Calculations on scheelite-type LiBiF4 with PBE0 yield a cell volume per atom of 13.1 Å³ per atom. As measured, it has a volume of 13.25 Å³/atom (diffraction).
With perturbation theory (r2SCAN), we obtain for cinnabar (HgS) [P3221, No. 154] a high-frequency dielectric constant ε∞ used in the AMSET calculation of 7.6.
Calculations on Rb2SiS3 [C2/m, No. 12] with hybrid DFT (HSE06) yield a formation enthalpy of -1.23 eV per atom.
Calculations on BeSiAsP [Cc, No. 9] (temperature: 300) with hybrid DFT (HSE06) yield a lattice thermal conductivity along the c axis at 300 K (BTE, HSE06) of 88.21 W/m·K.
Calculations on Tl2TiO3 [Pnma, No. 62] with the Wannier-Mott model (on r2SCAN's masses and permittivity) (remark: by the Wannier-Mott model) yield a calculated Eb of the optical-gap exciton of 0.25 eV.
With DFT (r2SCAN), we obtain for zircon-type SmCrO4 a formation enthalpy of -2.82 eV per atom.
With r2SCANh, we obtain for Nd3GaO6 [Cmc21] (remark: 4f levels left out) a calculated smallest direct gap of 5.31 eV.
Calculations on Sc3Ni4As4 [Immm] with isotropic Eliashberg theory in PBEsol yield a superconducting transition temperature from isotropic Eliashberg theory of 0.0 K.
With strained cells' stresses (r2SCAN+rVV10), we obtain for kesterite Ag2ZnGeS4 [I-4, No. 82] a longitudinal elastic stiffness given to AMSET of 90 GPa.
Calculations on Y2CoIn8 [P4/mmm] with r2SCAN, from the Fermi surface yield a ⟨ħω_p⟩ of 3.99 eV.
Calculations on Ta2VO6 [P42/mnm, No. 136] with Meep, on r2SCAN with the gap of HSE06 yield a polarization extinction ratio (PER) of the wire grid at 365 nm of 4.5 dB and a WGP transmission T (λ = 365 nm) of 69 %.
Calculations on AlTe [P63/mmc] with derived from AMSET without the carriers' screening of phonons (r2SCAN's bands fitted to HSE06's, with spin-orbit coupling), and from the phonons' Boltzmann equation (r2SCAN+rVV10) yield a ZT_max (p-type, T = 600 K, κph scaled from 300 K) of 0.081.
With DFT (r2SCAN), we obtain for Au2InGe [Pmmn, No. 59] a magnetization M of 0.00 μB per atom.
Calculations on HgZnSeS [R3m, No. 160] with r2SCAN+rVV10 yield a magnetization M of 0.00 μB per atom.
Calculations on La2ZnO4 [Pnma] with AMSET without the carriers' screening of phonons (r2SCAN's bands fitted to HSE06's, with spin-orbit coupling) yield a polar optical phonon (POP) fraction of intrinsic electron scattering at 900 K of 99 %, an n-type power factor anisotropy at 900 K (AMSET, best-axis peak over worst-axis value at the same doping) of 1.1, an AMSET power factor at 900 K and optimal electron doping along the most favourable axis of 1.5 μW/(cm K²), an electrical conductivity σ calculated with AMSET for 10¹⁹ cm⁻³ electron doping at 900 K of 6 S/cm and a μe (n = 10¹⁹ cm⁻³, 900 K, AMSET) of 4 cm² V⁻¹ s⁻¹.
With DFT (PBEsol), we obtain for NdCd6 [P4/mmm, No. 123] an electrical resistivity at 300 K of 48.7 micro-ohm cm.
Calculations on melilite-type Ba2ZnGe2OS6 with r2SCAN+rVV10 yield a G of 22 GPa and a modulus of elasticity in tension of 57 GPa.
With DFT (r2SCAN), we obtain for ScNb2O6 [P21/c] a magnetization M of 0.00 μB per atom.
With DFT (r2SCAN), we obtain for hexagonal ZrO [P-62m, No. 189] a formation enthalpy of -2.90 eV per atom.
With r2SCAN, intrinsic part, bands filled at 300 K, we obtain for ScPd5Te [P4/mmm, No. 123] an unconventional spin Hall conductivity (r²SCAN, spin polarisation along the spin flow) of 95 ħ/e S/cm and a σSH (r2SCAN) of -30 ħ/e S/cm.
Calculations on TlPrTe2 [R-3m, No. 166] with hybrid DFT (HSE06) yield a κph(300 K) along a from HSE06 Boltzmann transport calculations of 0.93 W/m·K, a b-axis lattice thermal conductivity at 300 K (HSE06, phonon BTE) of 0.93 W/m·K, a lattice thermal conductivity along the c axis at 300 K (BTE, HSE06) of 0.64 W/m·K, a MFP below which phonons contribute 50% of κ_lat at 300 K (HSE06, BTE) of 11.3 nm, a directionally averaged lattice thermal conductivity κL of the isotopically pure crystal at 300 K from the HSE06 phonon BTE of 0.83 W/m·K and a proportion of heat-carrying phonon scattering due to 4-phonon interactions at 300 K (Peierls-Boltzmann equation, HSE06 hybrid functional) of 20.9 %.
With r2SCAN+rVV10, we obtain for Ti5NbC5 [C2/m, No. 12] a calculated energy band gap of 0.00 eV.
Calculations on Li2CaBr4 [Cmmm] (temperature: 300) with Boltzmann equation in r2SCAN yield a ⟨Γ/ω⟩ (phonon BTE, r2SCAN, 300 K) of 68.73 %.
With DFT (r2SCAN), we obtain for CaRhP(520) [P213, No. 198] an E_surf of 1.29 J/m2.
Calculations on Ag4TeS5(112) [I4/m, No. 87] with r2SCAN+rVV10 yield an E_surf of 0.62 J/m2.
Calculations on K2VS2F [P-3m1, No. 164] with r2SCAN+rVV10 (remark: the magnetic order is undecided) yield a magnetization M of 0.00 μB per atom.
With DFT (r2SCAN), we obtain for YRhGa3Ge [I4/mmm] a formation enthalpy of -0.53 eV per atom.
Calculations on Zr2Sn3Si [Pmma] with DFT (r2SCAN) yield a formation enthalpy of -0.39 eV per atom.
Calculations on Rb2SnO2 [P212121, No. 19] with hybrid DFT (HSE06) yield a calculated energy band gap of 3.08 eV.
With hybrid DFT (HSE06), we obtain for chalcopyrite AgAlSe2 a calculated energy band gap of 2.32 eV. Experimentally, it has a band gap of 2.55 eV.
With r2SCAN+U, we obtain for NaNO2 [Imm2, No. 44] (treated as non-magnetic) a calculated smallest direct gap of 3.03 eV. Measurements on NaNO2 (Imm2) find an optical gap of 3.14 eV (293.15 K, optical absorption edge).
Calculations on BiSb2Se4(001) [Cmcm, No. 63] with r2SCAN+rVV10 yield a vacuum work function of 4.19 eV.